First-principles data

| Formula | Symmetry | Case | Theory | Remark | Result | measured |
|---|---|---|---|---|---|---|
| Y2ScInSb4 | I-4m2, #119 | - | PET-MAD-S 1.6 (machine-learned potential) | without LO-TO splitting | highest zone-center phonon frequency 185 cm-1 | - |
| Ag8Al | I4/mmm, #139 | - | vdW-DF2 | - | volume 20 Å³/atom | - |
| RuCoNi2 | Imm2, #44 | +0.75% uniaxial strain along [001] | r2SCAN | - | net magnetic moment 1.0 μB/atom | - |
| BaLaTi2N5 | P4/mmm | +1.5% uniaxial strain along [001] | PBEsol | - | density of states within about 0.2 eV of the Fermi level 0.600 states/eV per atom; energy relative to the unstrained cell 1.504 meV/atom; uniaxial stress, positive in tension 2.717 GPa | - |
| MgZr4N5 | Immm, #71 | - | BEEF-vdW | - | density of states within about 0.2 eV of the Fermi level 0.258 states/eV per atom | - |
| SrSO3 | P21/m, #11 | - | TPSS | - | computed smallest direct gap 4.643 eV | - |
| Ni2MnSb | P42/mmc, #131 | - | PBEsol | - | density of states within about 0.4 eV of the Fermi level 0.612 states/eV per atom; spin polarisation near the Fermi level -14.72 %; largest spin moment on one atom 3.563 μB; energy relative to the Fm-3m order 152.1 meV/atom | - |
| C22H18N4O6S2 | P21/c, #14 | +1.5% uniaxial strain along [100] | rVV10 | - | volume 10 Å³/atom | unstrained C22H18N4O6S2 (P21/c): volume = 9.99 Å³/atom (123 K, diffraction) |
| Cs2PtBi2 | Cmcm, #63 | - | PBEsol | - | computed band gap 0.4 eV | - |
| Ba4AlInSn2Bi2 | Pm, #6 | - | PET-OMAD-S (machine-learned potential) | - | shear modulus (Hill average) 13.92 GPa; Young's modulus (Hill average) 35.28 GPa; Poisson's ratio (Hill average) 0.268; longitudinal speed of sound in a polycrystal 2.685 km/s; transverse speed of sound in a polycrystal 1.512 km/s; elastic Debye temperature 150.7 K | - |
| Pb5SO8 | P21/c, #14 | +1% biaxial strain in the (001) plane | PBEsol | - | energy relative to the unstrained cell 0.600 meV/atom; mean in-plane stress, positive in tension 0.522 GPa | - |
| CaSn3Zn2O6 | Cmm2, #35 | - | r2SCAN+D3(BJ) | - | hole mass (harmonic mean over directions) 0.627 m_e | - |
| Al6N3PAs2 | P3m1 | - | SG4 | - | density of states within about 0.4 eV of the Fermi level 0.082 states/eV per atom | - |
| Sr2TeI2 | R-3m, #166 | - | mBJ | - | mean electron effective mass 0.76 m_e | - |
| Hf2Mn4Al3 | P-3m1, #164 | on the lattice of Ti2Mn4Al3 | PBEsol | - | density of states within about 0.2 eV of the Fermi level 0.642 states/eV per atom; spin polarisation near the Fermi level -86.74 %; largest spin moment on one atom 1.205 μB; magnetocrystalline anisotropy (positive for an easy axis) 0.178 meV/atom; magnetocrystalline anisotropy per volume (positive for an easy axis) 2.244 MJ/m³; orbital moment of the most magnetic element 0.011 μB | - |
| MnRhNiZn | Pmmm, #47 | - | PBEsol | - | net magnetic moment 1.0 μB/atom | - |
| Sc6AlGaO2 | Fmmm, #69 | -1% uniaxial strain along [010] | r2SCAN | - | density of states within about 0.2 eV of the Fermi level 0.521 states/eV per atom; energy relative to the unstrained cell 1.055 meV/atom; uniaxial stress, positive in tension -2.034 GPa | - |
| Ta4TeS7 | R3m | - | MS1 | - | density of states within about 0.4 eV of the Fermi level 0.566 states/eV per atom | - |
| Na6H2ClF3 | Cm | - | r2SCAN+D3(BJ) | - | formation energy -1.9 eV/atom | - |
| Mo2CrNiN | P4/mmm | on the lattice of Mo2CrPtN | AM05+SOC | - | net magnetic moment 0.1 μB/atom | - |
| Na2ScTiO4 | P2/m, #10 | +1.6% biaxial strain in the (001) plane | MACE-MPA-0 (machine-learned potential) | - | volume 12 Å³/atom | - |
| Sr2CuSeO6 | I4/m, #87 | - | PBEsol | - | net magnetic moment 0.1 μB/atom | - |
| Sb2SeTe2 | R3m | - | r2SCAN+rVV10 | - | formation energy -0.2 eV/atom | - |
| Co2NiCu | P4mm | - | r2SCAN | - | net magnetic moment 1.1 μB/atom | - |